DFT results

We ran HSE06 hybrid DFT on the (100) surface of tetragonal ordered Zr0.5Hf0.5O2 (I-4m2) (thickness t = 8.0 Å) and found that its calculated energy gap is 5.53 eV.
When BaGeO3 (P63/mmc) is calculated with GGA-PBE (remark: doubtful: it includes the strain energy of another functional's geometry), the formation energy per atom is -2.15 eV/atom.
We ran GGA-PBEsol on the point defect As_O (site 3 of 3) in trigonal Na14Mn2O9 (P-3) (1 of 9 replaced) and found that its substitutional energy is 3.93 eV.
We ran HSE06 hybrid DFT on the (10-10) surface of MgZnSe2 (P63mc) (3.6 Å film) and found that its calculated smallest valence-to-conduction band gap at the same k-point is 3.526 eV.
We ran PET-OMat-S (machine-learned potential) on a two-dimensional structure of ordered ScSbSe0.25S1.25Te1.5 and found that its ΔE_mix vs. isostructural 2D Sc2Sb2Se3Te3 and 2D Sc2Sb2S3Te3 is -3.971 meV atom⁻¹.
When the (11-20) surface of rhombohedral barium hexafluorostannate (BaSnF6) (R-3) (thickness t = 3.8 Å) is calculated with GGA-PBE, the mean NN distance is 2.077 Å, the z_max − z_min of the slab's atomic positions is 2.681 Å and the smallest interatomic separation is 1.994 Å.
We ran GGA-PBEsol on the point defect Sn_In (site 1 of 2) in orthorhombic InSc2N3 (Amm2) (1 of 4 replaced) and found that its calculated max. energy gap near EF is 0.829 eV and its calculated energy gap between occupied and unoccupied states is 0.000 eV.
We ran PBEsol+D3(BJ) on the (11-20) surface of rhombohedral IGZO (InGaZnO4) (R3m) (thickness t = 5.0 Å) and found that its E_vac − E_VBM is 5.83 eV.
As measured, Ir (Fm-3m) has a band gap of 0 eV (a metal, no gap). When fcc Ir (Fm-3m) is calculated with GGA-PBE, the calculated energy gap is 0.00 eV.
As measured, InTe (P63/mmc) has a band gap of 2.1 eV (film, 1 layer, scanning tunnelling spectroscopy). When a two-dimensional structure of hexagonal indium monotelluride (InTe) (P63/mmc) (number of layers: 2) is calculated with PBE+D3(BJ), the calculated smallest valence-to-conduction band gap at the same k-point is 1.098 eV.
We ran HSE06@PBE on the point defect Mo_W× (site 1 of 2) in a sheet of W2MoS6 (supercell size: 27 atoms) and found that its E_vac − E_VBM is 5.95 eV.
We ran GGA-PBE on the point defect Au_Hg in a sheet of mercuric sulfate (HgSO4) (1 of 4 replaced) and found that its total magnetic moment per cell is 1 μ_B and its maximum local spin moment is 0.457 μ_B.
Experimentally, CaFe2As2 (122-type iron arsenide, I4/mmm) has a work function of 2.7 eV ((001) face, photoemission spectroscopy). We ran GGA-PBEsol on the (101) surface of collapsed tetragonal Ca122 (thickness t = 7.3 Å) (remark: doubtful) and found that its work function φ is 4.64 eV.
We ran GGA-PBE on monoclinic CdHg5SeS5 (Pm) and found that its average distance between S and its 4 nearest neighbours is 2.597 Å and its average distance between Se and its 4 nearest neighbours is 2.673 Å.
When monoclinic InGaAlAs3 (Cm) is calculated with GGA-PBEsol, the calculated smallest valence-to-conduction band gap at the same k-point is 0.525 eV.
We ran GGA-PBE on TiBiAl2O6 (R3) and found that its density is 6.368 g/cm3, its mean NN distance is 1.960 Å, its unit cell dimension a is 5.227 Å, its c lattice constant is 13.45 Å and its average distance between Al and its 6 nearest neighbours is 1.950 Å.